Simulation summary

According to PBEsol, orthorhombic Al4InP2Sb3 (space group Imm2) (-0.75% uniaxial strain parallel to [001]) has a volume of 26.3 Å³/atom.
At the ωB97X level, hexagonal PbO (lead(II) oxide) (space group P63mc) (remark: doubtful: it includes the strain energy of another functional's geometry) shows an energy relative to the P4/nmm structure of 288.3 meV/atom.
At the vdW-DF2 level, monoclinic VSn2TaTe7Se (space group Pm) shows a density of states within about 0.4 eV of the Fermi level of 0.683 states/eV per atom.
According to LDA, monoclinic PtTa2S4Se2 (space group C2/m) (6 GPa) has a density of states within about 0.2 eV of the Fermi level of 0.158 states/eV per atom.
According to MACE-MPA-0 (machine-learned potential), monoclinic FeCd2SeTe2 (space group C2/m) (remark: doubtful: the cells may differ in a second way, such as a distortion that only some of them made, so their differences needn't come from the stated change) has a volume of 25.4 Å³/atom.
At the HSE06+D3(BJ) level, triclinic C14H12N2S4 (space group P-1) (2 GPa) shows a theoretical band gap of 1.56 eV.
At the r²SCAN level, MoRuIrO6 (space group P-3m1) (P-3m1 order with 33% unlike pairs) (remark: not the ground state) shows a density of states within about 0.4 eV of the Fermi level of 0.265 states/eV per atom, a spin polarisation near the Fermi level of -0.98 %, a largest spin moment on one atom of 1.742 μB and an energy relative to the P3m1 order of 2.125 meV/atom.
At the HSE06 level, orthorhombic ScGe2 (scandium digermanide) (space group Cmcm) (biaxially strained by -1.6% in the (001) plane) shows a theoretical band gap of 0.00 eV. Experiment gives unstrained ScGe2 (Cmcm) a band gap of 0 eV (a metal, no gap).
At the LAK level, hexagonal Hf4MgN2O (space group P-6m2) (remark: doubtful: it includes the strain energy of another functional's geometry) shows an energy of formation of -1.45 eV/atom.
According to PBEsol, AgAu2Sn (space group Cmc21) (remark: doubtful) has a density of states within about 0.2 eV of the Fermi level of 0.367 states/eV per atom.
According to PET-OMAD-S (machine-learned potential), orthorhombic Al5PAs3Sb (space group Imm2) (constrained to the Ga5PAs3Sb lattice) has a shear modulus (Hill average) of 34.34 GPa, a Young's modulus (Hill average) of 88.55 GPa, a Poisson's ratio (Hill average) of 0.289, a longitudinal speed of sound in a polycrystal of 5.622 km/s, a transverse speed of sound in a polycrystal of 3.062 km/s and an elastic Debye temperature of 356.4 K.
According to PBE0, tetragonal Ba2ZrSnO6 (space group P4/mmm) has a theoretical smallest direct gap of 5.099 eV. When BaZr0.5Sn0.5O3 (alloy, Pm-3m) is measured, the band gap is 4.2 eV (UV-vis diffuse reflectance at room temperature).
According to r²SCAN, Fe2Co2Al3Si (space group P4/mmm) has a density of states within about 0.2 eV of the Fermi level of 0.615 states/eV per atom, a spin polarisation near the Fermi level of -46.33 % and a largest spin moment on one atom of 0.483 μB.
At the PET-MAD-S 1.6 (machine-learned potential) level, rhombohedral RbK2Cu3P2 (space group R-3m) shows an elastic constant C44 of 16.52 GPa, a Poisson's ratio (Hill average) of 0.303, a longitudinal speed of sound in a polycrystal of 3.543 km/s, a transverse speed of sound in a polycrystal of 1.885 km/s and an elastic Debye temperature of 217.8 K.
According to EV93, monoclinic BaCdTiSe4 (space group P21/m) (biaxially strained by +1% in the (100) plane) (remark: doubtful) has a mean electron mass of 2.79 m_e.
According to SevenNet-l3i5 (machine-learned potential), CrRuFe2 (space group P4/mmm) (+0.8% uniaxial strain along [110]) has an energy relative to the unstrained cell of 0.615 meV/atom and a uniaxial stress, positive in tension of 2.046 GPa.
According to MACE-MPA-0 (machine-learned potential), monoclinic PtCu6Al7 (space group P2/m) (remark: doubtful: it relaxed to a cell whose proportions differ from the given one's by over 8%) has a volume of 13.5 Å³/atom.
At the r²SCAN level, monoclinic CoPt3Fe4 (space group C2/m) shows a net moment of 1.88 μB/atom.
At the rigid-ion Morse (force field) level, X2-Sc2SiO5 (space group C2/c) (+1.5% biaxial strain in the (001) plane) shows a volume of 12.3 Å³/atom.
At the r²SCAN level, rhombohedral ScZn3AlO6 (space group R3m) (4.5 GPa) shows a mean electron mass of 0.37 m_e.
According to PBEsol, trigonal Cd4S2SeTe (space group P3m1) (-1% uniaxial strain parallel to [0001]) has a mean transverse strain of 0.333 %.
At the B3PW91 level, orthorhombic In2GaAlN4 (space group Amm2) (+0.5% uniaxial strain parallel to [100]) shows a theoretical band gap of 2.18 eV.
According to MACE-MPA-0 (machine-learned potential), triclinic BaBiO3 (barium bismuthate) (space group P-1) has an energy of formation of -1.98 eV/atom.
At the MACE-MPA-0 (machine-learned potential) level, rhombohedral Mg7S5SeTe (space group R3m) shows a volume of 19.3 Å³/atom.
At the r²SCAN level, tetragonal MgIn2Te4 (magnesium indium telluride) (space group I422) (4 GPa) shows a reflectance at 589 nm of 41.15 %, a refractive index at 589 nm of 4.236, an extinction coefficient at 589 nm of 1.174, a refractive index at 193 nm of 1.288 and an extinction coefficient at 193 nm of 2.300.
According to r²SCAN+rVV10, orthorhombic Cd3STe2 (space group Imm2) (biaxially strained by -3% in the (001) plane) has an energy relative to the unstrained cell of 7.990 meV/atom and a mean in-plane stress, positive in tension of -1.332 GPa.
At the MVS level, rhombohedral Hg3Sn2S2Te3 (space group R3m) shows a density of states within about 0.2 eV of the Fermi level of 0.272 states/eV per atom.
At the r²SCAN0 level, Al4SeS3 (space group Cm) shows a theoretical smallest direct gap of 2.876 eV.
According to PBEsol, trigonal MnRh3Ga2 (space group P-3m1) (↑↓↑↓ spin order) (remark: doubtful) has an energy relative to the parallel start of 23.75 meV per Mn atom.
At the optB86b-vdW+U+SOC level, triclinic C10H2CuF12O4 (space group P-1) (3 GPa) shows a net moment of 0.03 μB/atom.
According to Buckingham (force field), fluorite TiO2 (space group Fm-3m) has a shear modulus (Hill average) of 121.6 GPa, a Young's modulus (Hill average) of 317.1 GPa, an energy relative to the Pbcn structure of 181.9 meV/atom and a Poisson's ratio (Hill average) of 0.304. In experiments on TiO2 (P42/mnm), the Poisson's ratio is 0.276 (Hill average of measured elastic constants). In experiments on TiO2 (phase not stated), the shear modulus is 115 GPa and the Young's modulus is 280 GPa (typical, dense ceramic).
According to HSE06, trigonal MnRe2O8 (manganese(II) perrhenate) (space group P-3m1) (biaxially strained by +1.5% in the (0001) plane) (remark: not the ground state) has a net moment of 0.45 μB/atom.